Computed values

LDA run on Sc9Bi5O5 in P4/n, compare: mixture finished: LDA equilibrium volume = 18.52 Å3/atom, LDA-calculated formation enthalpy ΔHf at 0 K = -2.160 eV/atom
LDA run on BaAu5 in P6/mmm, compare: mixture finished: LDA equilibrium volume = 20.74 Å3/atom, LDA-calculated formation enthalpy ΔHf at 0 K = -0.452 eV/atom; vs observed: volume = 21.23 Å³/atom (diffraction)
LDA run on Sc5Ta2N5 in I4/mmm, compare: mixture finished: LDA equilibrium volume = 12.20 Å3/atom, LDA-calculated formation enthalpy ΔHf at 0 K = -1.842 eV/atom
LDA run on Ti2C (dititanium carbide) in P-3m1, compare: mixture finished: LDA equilibrium volume = 12.59 Å3/atom, LDA-calculated formation enthalpy ΔHf at 0 K = -0.653 eV/atom
LDA run on HfCo2B2 in I4/mmm, compare: mixture finished: LDA equilibrium volume = 9.65 Å3/atom, LDA-calculated formation enthalpy ΔHf at 0 K = -0.785 eV/atom
LDA run on BeAl4B2O10 in P21/c, compare: mixture finished: LDA equilibrium volume = 7.67 Å3/atom, LDA-calculated formation enthalpy ΔHf at 0 K = -3.170 eV/atom
LDA run on Ti2BO in Cmcm, compare: mixture finished: LDA equilibrium volume = 9.54 Å3/atom, LDA-calculated formation enthalpy ΔHf at 0 K = -1.928 eV/atom, maximum local magnetic moment (LDA) = 0.00 Bohr magnetons
LDA run on Li9Co8Al19 in P-31m, compare: mixture finished: LDA equilibrium volume = 12.12 Å3/atom, LDA-calculated formation enthalpy ΔHf at 0 K = -0.413 eV/atom